Task: estimate the GGA-PBEsol result for cubic BaNbO$_{3}$.
Answer: energy of formation -2.97 eV per atom

Task: estimate the HSE result for VTiSi (P4/nmm, #129) (on the lattice of ZrTiSi).
Answer: density of states within about 0.2 eV of the Fermi level 0.777 states/eV per atom

Q: What does HISS give for Hf$_{2}$Nb$_{2}$NiPd (P4mm, #99)?
A: The density of states within about 0.4 eV of the Fermi level is 0.610 states/eV per atom.

Task: estimate the mBEEF result for MgCu$_{2}$SiS$_{4}$ (I-42m, #121) (+2.25% biaxial strain in the (001) plane, other dimensions held).
Answer: calculated smallest direct gap 2.099 eV
Experimentally, unstrained MgCu2SiS4 (Pmn21) has an optical gap of 3.2 eV (at an unstated temperature, by diffuse reflectance).

Q: What does GGA-PBEsol give for Nb$_{2}$PdSi$_{2}$ (Immm, #71) (+1.5% uniaxial strain along [100], other dimensions held) (remark: without LO-TO splitting)?
A: The top optical phonon is 479 cm⁻¹.

Q: What does BLYP give for MnFeZn$_{4}$ (P4/mmm, #123) (-0.8% uniaxial strain along [100])?
A: The density of states within about 0.2 eV of the Fermi level is 0.553 states/eV per atom, the spin polarisation near the Fermi level is -25.83 % and the largest spin moment on one atom is 2.858 μB.

Task: estimate the PET-MAD-S 1.6 (machine-learned potential) result for VP$_{2}$ (C2/m, #12) (+1.6% uniaxial strain along [001]).
Answer: lowest optical phonon at the zone centre (negative if imaginary) 222.9 cm⁻¹

Task: estimate the TPSS result for CuAl$_{2}$Se$_{3}$I (Cm, #8) (remark: doubtful: it includes the strain energy of another functional's geometry).
Answer: energy of formation -0.68 eV per atom

Task: estimate the GGA-PBEsol result for cubic perovskite SrGeO$_{3}$.
Answer: density of states within about 0.2 eV of the Fermi level 0.121 states/eV per atom

Q: What does r2SCAN+rVV10 give for PdSnSeS$_{2}$ (C2/m, #12)?
A: The lowest optical phonon at the zone centre (negative if imaginary) is 29.58 cm⁻¹.

Task: estimate the GGA-PBEsol result for MgAl$_{2}$GeO$_{6}$ (R3, #146).
Answer: lowest optical phonon at the zone centre (negative if imaginary) 241.2 cm⁻¹, mean electronic relative permittivity 3.530, long-wavelength refractive index (mean over directions) 1.879 and birefringence (extraordinary less ordinary index) -0.025

Task: estimate the r²SCAN result for hexagonal FeGe (P6/mmm, #191) (+3% biaxial strain in the (10-10) plane, other dimensions held).
Answer: density of states within about 0.2 eV of the Fermi level 0.498 states/eV per atom, spin polarisation near the Fermi level -2.74 %, largest spin moment on one atom 2.583 μB, energy relative to the unstrained cell 19.41 meV/atom and mean in-plane stress, positive in tension 6.548 GPa
When unstrained FeGe (hexagonal, P6/mmm) is measured, the ordered moment is 1.7 μB (for Fe, neutron diffraction).